DFT results

When the (100) surface of La2Mn2O3Se2 (I4/mmm) (8.1 Å film) is calculated with PBEsol (remark: not the ground state), the calculated band gap is 0.00 eV. As measured, bulk La2Mn2O3Se2 (I4/mmm) has an optical gap of 1.56 eV (single crystal, dark exciton).
When Ti5Ru8Al3 (P2/m) is calculated with r2SCAN+SOC, the electronic DOS in a window of about ±0.4 eV centered on the Fermi energy is 0.417 states/eV per atom.